Computed values

antifluorite Li2S (Fm-3m), (111) surface, 16.5 Å film
functional: HSE03
calculated smallest direct gap: 4.204 eV

Ga3AlIn2N6 (P31m), (10-10) surface, 14.8 Å film
functional: HSE06@PBE
calculated smallest direct gap: 2.397 eV

Zn2NCl (R3m)
functional: revTPSS
remark: doubtful: the gap is so narrow that the bands may be crossed or inverted
calculated smallest direct gap: 0.037 eV
expt.: Zn2NCl (Pna21): band gap = 3.21 eV

orthorhombic AuHO2 (Pmn21), sheet, 3-layer stack
functional: HSE06@PBE
calculated smallest direct gap: 3.079 eV

SnMgO2 (Aem2), sheet, 2 layers
functional: HSE06@PBE
calculated smallest direct gap: 2.607 eV

BiSbTe3 (P2/m), sheet, 2 layers
functional: vdW-DF-cx
calculated smallest direct gap: 0.469 eV

tetragonal LiAlO2(001) surface (P41212), 4.7 Å thick film
functional: HSE06@PBE
calculated smallest direct gap: 5.082 eV

α-quartz GeO2(0001) surface (P3121), 9.5 Å thick film
functional: HSE06@PBE
calculated smallest direct gap: 5.463 eV
expt.: bulk GeO2 (hexagonal, quartz type, P3121): band gap = 6.6 eV

orthorhombic ordered K0.6Na0.4Cl (Immm)
functional: PBEsol
calculated smallest direct gap: 4.949 eV

tetragonal YTeF (P4/nmm)
functional: LAK
calculated smallest direct gap: 0.981 eV

monoclinic Cd2As3I (C2/c)
functional: revPBE
calculated smallest direct gap: 1.225 eV

monoclinic ZrS2(010) surface (P21/c), 6.3 Å thick film
functional: PBE0@PBE
calculated smallest direct gap: 2.748 eV

SiO2, (100) film, film thickness ~8 Å
functional: HSE06@PBE
calculated smallest direct gap: 6.512 eV

rhombohedral ordered Sn0.5Ge0.5Se0.5Te0.5(11-20) surface (R3m), 4.2 Å thick film
functional: r2SCAN+rVV10
calculated smallest direct gap: 1.045 eV

trigonal SnSi5 (P3m1)
functional: HSEsol
calculated smallest direct gap: 1.028 eV

tetragonal HfSiO4(110) surface (I41/amd), 4.7 Å thick film
functional: HSE06@PBE
calculated smallest direct gap: 5.702 eV